Simulation summary

When Cd4SSe2Te (Pm) is calculated with DFT-PBEsol, the volume is 29 Å³/atom.
When moschelite (mercurous iodide) (P = 3 GPa) is calculated with rev-vdW-DF2, the volume is 32 Å³/atom. As measured, HgI (I4/mmm) at ambient pressure has a volume of 35.39 Å³/atom (diffraction).
When wurtzite gallium arsenide (P63mc) (-2.4% isotropic strain within the (0001) plane) is calculated with Tersoff (force field), the volume is 22 Å³/atom. As measured, unstrained GaAs (F-43m) has a volume of 22.59 Å³/atom (diffraction).
When NbGeSb (P4/nmm) is calculated with SevenNet-0 (machine-learned potential), the volume is 19 Å³/atom.
When Al9CuAg2 (P4/mmm) (+2.4% isotropic strain within the (001) plane) is calculated with DFT (r2SCAN), the volume is 16 Å³/atom.
When HfSnO4 (Cmmm) (at 8 GPa) is calculated with DFT-PBEsol, the volume is 12 Å³/atom.
We ran PW91 on Cr3Te (Fm-3m) (remark: doubtful) and found that its volume is 14 Å³/atom.
When Li2AsCl (P-6m2) (P = 4 GPa) is calculated with PET-OMAD-S (machine-learned potential), the volume is 16 Å³/atom.
We ran RPBE on NbTaLi2O6 (P4/m) and found that its volume is 12 Å³/atom.
We ran DFT-PBE on InGa2AlSe6 (R3) and found that its volume is 23 Å³/atom.
We ran SevenNet-0 (machine-learned potential) on β-cobalt aluminide (P = 10 GPa) and found that its volume is 11 Å³/atom.
We ran DFT-PBEsol on Co3RuSi4 (R3) and found that its volume is 11 Å³/atom.
We ran DFT-PBE on V2Ti5C2N5 (R3m) (-1.5% isotropic strain within the (0001) plane) and found that its volume is 9 Å³/atom.
We ran DFT-PBEsol on TiGdGe (I4/mmm) (-1% isotropic strain within the (001) plane) and found that its volume is 20 Å³/atom. In experiments on unstrained TiGdGe (I4/mmm), the volume is 21.17 Å³/atom (diffraction).
We ran PBE+D3(BJ) on Ga2In2SSe3 (P3m1) (+2% isotropic strain within the (0001) plane) and found that its volume is 27 Å³/atom.
When HgMgH3F (Amm2) (P = 4 GPa) is calculated with DFT-PBE, the volume is 11 Å³/atom.
When löllingite-type ruthenium diarsenide is calculated with RPBE, the volume is 18 Å³/atom. When it is measured, the volume is 16.61 Å³/atom (diffraction).
We ran PET-OMat-S (machine-learned potential) on Sn2Ru3 (R-3m) and found that its volume is 18 Å³/atom.
When Hf5Zr2C7 (I4/mmm) (-2% biaxial strain in the (001) plane) is calculated with DFT-PBEsol, the volume is 12 Å³/atom.
When L12 NbZn3 (Pm-3m) is calculated with DFT (r2SCAN), the volume is 15 Å³/atom. Experimentally, it has a volume of 15.22 Å³/atom (diffraction).
When 6H-silicon carbide (P63mc) is calculated with Vashishta (force field), the volume is 10 Å³/atom. In experiments on it, the volume is 10.36 Å³/atom (6-layer polytype, diffraction).
When CoGeCrO4 (Pnma) is calculated with PBE+U, the volume is 12 Å³/atom.
When B6Sb (R-3m) is calculated with PET-OMAD-S (machine-learned potential), the volume is 10 Å³/atom.
When AlGaIn2P4 (P3m1) is calculated with PET-MAD-S 1.6 (machine-learned potential), the volume is 23 Å³/atom.
When CsCl-type CuY is calculated with SCAN, the volume is 20 Å³/atom.
We ran DFT-PBEsol on Ni3Cs2P2I2 (Fmm2) (P = 2 GPa) and found that its volume is 26 Å³/atom.
We ran PET-MAD-S 1.6 (machine-learned potential) on NaGaF4 (R-3m) and found that its volume is 11 Å³/atom.
When SnHg2Se4 (I-4) is calculated with PET-OMAD-S (machine-learned potential), the volume is 28 Å³/atom. Experiment gives it a volume of 27.55 Å³/atom (diffraction).
When 4H-tin disulfide is calculated with PET-OMAD-S+D3(BJ) (machine-learned potential), the volume is 21 Å³/atom.
When AgNiCu2Al4 (Pmmm) is calculated with PET-OMat-S (machine-learned potential), the volume is 14 Å³/atom.
When GaTh2H4 (I4/mcm) is calculated with DFT-PBEsol, the volume is 13 Å³/atom.
When zinc-blende Si0.5Ge0.5 (-2.25% isotropic strain within the (001) plane) is calculated with DFT-PBE, the volume is 21 Å³/atom.